Calculated properties

At the MACE-MPA-0+D3(BJ) (machine-learned potential) level, silver copper sulfide [Cmcm, No. 63] shows a Hill-averaged shear modulus GH of 9.93 GPa, a Young's modulus (Voigt–Reuss–Hill average) of 27.47 GPa, a VRH Poisson's ratio of 0.383, a polycrystalline longitudinal elastic wave velocity vl of 2.886 km s⁻¹, a shear sound speed (polycrystalline) of 1.258 km s⁻¹ and a Debye temperature from elastic constants of 161.6 K.
According to MACE-MPA-0 (machine-learned potential), ZnPbSe2 [R-3m, No. 166] has a Hill-averaged shear modulus GH of 12.89 GPa, a Young's modulus (Voigt–Reuss–Hill average) of 35.97 GPa, a C11 of 70.24 GPa, a C12 of 55.07 GPa, a C13 of 43.70 GPa and a C33 of 92.00 GPa.
According to PET-OMAD-S (machine-learned potential), zinc-blende hafnium carbide has a Hill-averaged shear modulus GH of 42.56 GPa, a Young's modulus (Voigt–Reuss–Hill average) of 117.2 GPa, a C11 of 196.1 GPa, a C12 of 139.3 GPa, a C44 of 55.84 GPa and a VRH Poisson's ratio of 0.377. Experiment gives HfC (B1 NaCl, Fm-3m) a shear modulus of 193 GPa. Experiment gives HfC (Fm-3m) a Young's modulus of 464 GPa and a Poisson's ratio of 0.17 (298 K, approximate value).
At the PBEsol level, hexagonal-diamond germanium shows a Hill-averaged shear modulus GH of 45.90 GPa, a Young's modulus (Voigt–Reuss–Hill average) of 111.7 GPa, a C11 of 133.5 GPa, a C12 of 36.79 GPa, a C13 of 25.07 GPa and a C33 of 150.4 GPa. In experiments on Ge (Fd-3m), the shear modulus is 54.8 GPa. In experiments on Ge (diamond, Fd-3m), the Young's modulus is 137.1 GPa (single crystal, in the (111) plane).
According to MACE-MPA-0+D3(BJ) (machine-learned potential), PtSnS2Se2 [P2/m, No. 10] has a Hill-averaged shear modulus GH of 25.84 GPa, a Young's modulus (Voigt–Reuss–Hill average) of 66.88 GPa and a VRH Poisson's ratio of 0.294.
According to PBEsol, SnInSr [P63/mmc, No. 194] has a Hill-averaged shear modulus GH of 22.95 GPa, a Young's modulus (Voigt–Reuss–Hill average) of 57.14 GPa, a C11 of 76.63 GPa, a C12 of 34.45 GPa, a C13 of 23.37 GPa and a C33 of 41.61 GPa.
According to PET-OMat-S (machine-learned potential), HfZrN2 [P-6m2] has a Hill-averaged shear modulus GH of 140.7 GPa, a Young's modulus (Voigt–Reuss–Hill average) of 352.5 GPa, a C11 of 450.7 GPa, a C12 of 143.1 GPa, a C13 of 117.3 GPa and a C33 of 479.6 GPa.
At the PET-OMat-S (machine-learned potential) level, zinc tin arsenide [I-42d, No. 122] (on the lattice of ZnGeAs2) shows a Hill-averaged shear modulus GH of 27.79 GPa, a Young's modulus (Voigt–Reuss–Hill average) of 75.36 GPa, a C11 of 109.4 GPa, a C12 of 74.98 GPa, a C13 of 76.72 GPa and a C33 of 106.9 GPa. When unstrained ZnSnAs2 (I-42d) is measured, the Young's modulus is 97.7 GPa.
According to MACE-MPA-0 (machine-learned potential), AlZr3 [Pm-3m, No. 221] has a Hill-averaged shear modulus GH of 48.51 GPa, a Young's modulus (Voigt–Reuss–Hill average) of 127.3 GPa, a C11 of 144.6 GPa, a C12 of 97.68 GPa, a C44 of 78.53 GPa and a VRH Poisson's ratio of 0.313. In experiments on AlZr3 (Pm-3m), the Young's modulus is 135 GPa (L1_2).
At the r²SCAN+D3(BJ) level, B1 silver chloride shows a Hill-averaged shear modulus GH of 8.38 GPa, a Young's modulus (Voigt–Reuss–Hill average) of 23.95 GPa, a C11 of 81.92 GPa, a C12 of 42.47 GPa and a C44 of 4.32 GPa. In experiments on it, the shear modulus is 8.1 GPa (rock salt, 300 K, Hill average of single-crystal constants, ultrasonic pulse), the Young's modulus is 20 GPa, the C11 is 60 GPa (NaCl structure), the C12 is 37.65 GPa (single crystal, 230 K) and the C44 is 6.35 GPa (single crystal, 230 K).
At the Stillinger-Weber (force field) level, Hg3SSeTe [P3m1, No. 156] shows a Hill-averaged shear modulus GH of 16.69 GPa, a Young's modulus (Voigt–Reuss–Hill average) of 45.11 GPa, a C11 of 70.96 GPa, a C12 of 39.98 GPa, a C13 of 38.21 GPa and a C33 of 82.34 GPa.
At the PBE level, Tl2As2SnS6 [P-3] shows a Hill-averaged shear modulus GH of 11.71 GPa, a Young's modulus (Voigt–Reuss–Hill average) of 30.17 GPa, a C11 of 67.10 GPa, a C12 of 31.38 GPa and a C13 of 10.02 GPa.
According to SevenNet-l3i5 (machine-learned potential), ordered In0.5Ga0.5AlO3 [R3, No. 146] has a Hill-averaged shear modulus GH of 98.54 GPa, a Young's modulus (Voigt–Reuss–Hill average) of 252.6 GPa, a C11 of 367.5 GPa, a C12 of 155.3 GPa, a C13 of 100.7 GPa and a C33 of 306.4 GPa.
According to PET-OMat-S (machine-learned potential), skutterudite IrP3 [Im-3] has a Hill-averaged shear modulus GH of 108.8 GPa, a Young's modulus (Voigt–Reuss–Hill average) of 269.2 GPa, a C11 of 329.7 GPa, a C12 of 91.12 GPa, a C44 of 102.3 GPa and a VRH Poisson's ratio of 0.237.
At the PET-MAD-S 1.6 (machine-learned potential) level, ordered Sn0.5Ge0.5Si2N4 [R3m, No. 160] shows a Hill-averaged shear modulus GH of 209.2 GPa, a Young's modulus (Voigt–Reuss–Hill average) of 494.9 GPa, a C11 of 564.1 GPa, a C12 of 125.0 GPa, a C13 of 88.82 GPa and a C33 of 609.1 GPa.
According to MEAM (force field), fcc magnesium has a Hill-averaged shear modulus GH of 18.29 GPa, a Young's modulus (Voigt–Reuss–Hill average) of 47.06 GPa, a C11 of 52.03 GPa, a C12 of 29.13 GPa, a C44 of 25.03 GPa and a VRH Poisson's ratio of 0.287. As measured, Mg (P63/mmc) has a Young's modulus of 44.7 GPa (isotropic) and a Poisson's ratio of 0.29 (polycrystal, 295 K). As measured, Mg (hcp, P63/mmc) has a shear modulus of 17 GPa.
At the PBEsol level, In3GaAl2Sb6 [P-4m2] shows a Hill-averaged shear modulus GH of 24.48 GPa, a Young's modulus (Voigt–Reuss–Hill average) of 62.77 GPa, a C11 of 85.80 GPa, a C12 of 22.24 GPa and a C13 of 36.88 GPa.
According to SevenNet-l3i5 (machine-learned potential), RhPd3 [Pm-3m, No. 221] has a Hill-averaged shear modulus GH of 60.18 GPa, a Young's modulus (Voigt–Reuss–Hill average) of 162.2 GPa, a C11 of 220.8 GPa, a C12 of 156.2 GPa, a C44 of 91.26 GPa and a VRH Poisson's ratio of 0.348.
According to PET-OMAD-S (machine-learned potential), Mg4SSeTe2 [I4/mmm] has a Hill-averaged shear modulus GH of 33.25 GPa, a Young's modulus (Voigt–Reuss–Hill average) of 82.94 GPa, a frequency of the highest optical mode at Γ in the computed cell of 305.9 cm-1, an E − E(P4/mmm ordering) of -35.97 meV per atom, a VRH Poisson's ratio of 0.247 and a polycrystalline longitudinal elastic wave velocity vl of 4.804 km s⁻¹.
At the PBEsol level, cristobalite-type boron phosphate [I-4, No. 82] shows a Hill-averaged shear modulus GH of 62.29 GPa, a Young's modulus (Voigt–Reuss–Hill average) of 141.6 GPa, a C11 of 149.3 GPa, a C12 of -29.54 GPa and a C13 of 55.76 GPa.
According to PBE+D3(BJ), RbGeBr2I [P4/mmm, No. 123] has a Hill-averaged shear modulus GH of 13.33 GPa, a Young's modulus (Voigt–Reuss–Hill average) of 33.80 GPa, a C11 of 54.87 GPa, a C12 of 12.22 GPa and a C13 of 7.48 GPa.
According to PET-OMat-S (machine-learned potential), ReW2O9 [Cmmm, No. 65] has a Hill-averaged shear modulus GH of 109.4 GPa, a Young's modulus (Voigt–Reuss–Hill average) of 270.7 GPa, a VRH Poisson's ratio of 0.237, a polycrystalline longitudinal elastic wave velocity vl of 7.131 km s⁻¹, a shear sound speed (polycrystalline) of 4.186 km s⁻¹ and a Debye temperature from elastic constants of 554.5 K.
According to LDA, trigonal tellurium (remark: doubtful) has a Hill-averaged shear modulus GH of 25.74 GPa, a Young's modulus (Voigt–Reuss–Hill average) of 63.98 GPa, a C11 of 61.28 GPa, a C12 of 15.54 GPa, a C13 of 37.94 GPa and a C33 of 95.22 GPa. As measured, it has a shear modulus of 15.5 GPa (trigonal, polycrystal, 293 K), a Young's modulus of 41 GPa, a C11 of 32.7 GPa (trigonal, single crystal), a C12 of 9.1 GPa (single crystal), a C13 of 24.9 GPa (trigonal, single crystal, constant electric field) and a C33 of 71 GPa (single crystal).
At the SevenNet-0 (machine-learned potential) level, Zn5MgSe6 [P3m1, No. 156] shows a Hill-averaged shear modulus GH of 21.30 GPa, a Young's modulus (Voigt–Reuss–Hill average) of 56.54 GPa, a C11 of 83.63 GPa, a C12 of 43.57 GPa, a C13 of 34.29 GPa and a C33 of 100.0 GPa.
According to rigid-ion Morse (force field), TiSn2Ba3O9 [P4/mmm, No. 123] has a Hill-averaged shear modulus GH of 91.97 GPa, a Young's modulus (Voigt–Reuss–Hill average) of 230.7 GPa, a C11 of 253.5 GPa, a C12 of 105.1 GPa, a C13 of 108.0 GPa and a C33 of 258.6 GPa.
According to PBE, hexagonal zinc selenide has a Hill-averaged shear modulus GH of 26.86 GPa, a Young's modulus (Voigt–Reuss–Hill average) of 69.60 GPa, a C11 of 94.82 GPa, a C12 of 42.22 GPa and a C13 of 31.29 GPa. When ZnSe (F-43m) is measured, the shear modulus is 29.1 GPa and the Young's modulus is 69 GPa.
At the PET-MAD-S 1.6 (machine-learned potential) level, B2NP [R3m, No. 160] shows a Hill-averaged shear modulus GH of 162.0 GPa, a Young's modulus (Voigt–Reuss–Hill average) of 391.6 GPa, a C11 of 381.9 GPa, a C12 of 130.8 GPa, a C13 of 99.09 GPa and a C33 of 628.4 GPa.
According to MACE-MPA-0 (machine-learned potential), CoPt2NiAl4 [Pm] has a Hill-averaged shear modulus GH of 65.71 GPa, a Young's modulus (Voigt–Reuss–Hill average) of 174.2 GPa, a VRH Poisson's ratio of 0.326, a polycrystalline longitudinal elastic wave velocity vl of 5.174 km s⁻¹, a shear sound speed (polycrystalline) of 2.631 km s⁻¹ and a Debye temperature from elastic constants of 369.0 K.
According to PET-OMAD-S (machine-learned potential), InHfBaSi2 [Cmmm, No. 65] has a Hill-averaged shear modulus GH of 21.58 GPa, a Young's modulus (Voigt–Reuss–Hill average) of 57.67 GPa, a VRH Poisson's ratio of 0.336, a polycrystalline longitudinal elastic wave velocity vl of 3.555 km s⁻¹, a shear sound speed (polycrystalline) of 1.767 km s⁻¹ and a Debye temperature from elastic constants of 206.4 K.
According to PBEsol, ordered Cd0.5Zn0.5Ga2O4 [F-43m, No. 216] has a Hill-averaged shear modulus GH of 64.48 GPa, a Young's modulus (Voigt–Reuss–Hill average) of 172.6 GPa, a C11 of 229.7 GPa, a C12 of 152.2 GPa and a C44 of 90.66 GPa.
According to SevenNet-l3i5 (machine-learned potential), WZrO4 [Pc, No. 7] has a Hill-averaged shear modulus GH of 66.89 GPa, a Young's modulus (Voigt–Reuss–Hill average) of 181.1 GPa, a VRH Poisson's ratio of 0.353, a polycrystalline longitudinal elastic wave velocity vl of 6.132 km s⁻¹, a shear sound speed (polycrystalline) of 2.919 km s⁻¹ and a Debye temperature from elastic constants of 427.6 K.
At the PBEsol level, SnSi2O6 [C2, No. 5] shows a Hill-averaged shear modulus GH of 22.23 GPa, a Young's modulus (Voigt–Reuss–Hill average) of 53.12 GPa, a VRH Poisson's ratio of 0.195, a polycrystalline longitudinal elastic wave velocity vl of 4.070 km s⁻¹ and a shear sound speed (polycrystalline) of 2.506 km s⁻¹.